Calculated properties

With DFT-PBEsol, we obtain for CsCl-type CoSi (Pm-3m) a density of states within about 0.2 eV of the Fermi energy of 0.893 states/eV per atom, a spin polarization P close to the Fermi level of -53.38 % and a largest local spin magnetic moment μ_spin of 0.473 Bohr magnetons. Calculations on YRe2SiC (Cmcm, #63) (uniaxial strain ∥ [001]: +0.5%) with DFT-r2SCAN yield a density of states within about 0.2 eV of the Fermi energy of 0.432 states/eV per atom, an energy relative to the unstrained structure of 0.307 meV per atom and a longitudinal stress in uniaxial tension (+) or compression (−) of 1.160 GPa. With DFT-PBEsol, we obtain for B1 lanthanum phosphide (under biaxial strain of -3% in the (001) plane) (remark: doubtful) a density of states within about 0.2 eV of the Fermi energy of 0.131 states/eV per atom. Calculations on half-Heusler copper manganese antimonide with DFT-r2SCAN (remark: not the ground state) yield a density of states within about 0.2 eV of the Fermi energy of 0.324 states/eV per atom, a ⟨v_F⟩ of 6.306 10⁵ m/s, a spin polarization P close to the Fermi level of 3.46 % and a largest local spin magnetic moment μ_spin of 4.245 Bohr magnetons. When MnCuSb (F-43m) is measured, the ordered moment is 3.8 μB (single crystal, for Mn, single-crystal neutron diffraction at low temperature). Calculations on Ti2NbN3 (I4/mmm, #139) with LAK yield a density of states within about 0.2 eV of the Fermi energy of 0.424 states/eV per atom. Calculations on Ti5Nb (Pmmm, #47) with DFT-r2SCAN yield a density of states within about 0.2 eV of the Fermi energy of 1.558 states/eV per atom. With DFT-PBEsol, we obtain for NiPt (P-6m2, #187) a density of states within about 0.2 eV of the Fermi energy of 1.694 states/eV per atom, a ⟨v_F⟩ of 2.458 10⁵ m/s, a spin polarization P close to the Fermi level of -74.31 % and a largest local spin magnetic moment μ_spin of 0.801 Bohr magnetons. Experimentally, Ni0.5Pt0.5 (alloy, Fm-3m) has an ordered moment of 0.28 μB (for Ni, magnetic diffuse neutron scattering). Calculations on BaNi2AsBi (I4mm, #107) with DFT-PBEsol yield a density of states within about 0.2 eV of the Fermi energy of 0.719 states/eV per atom.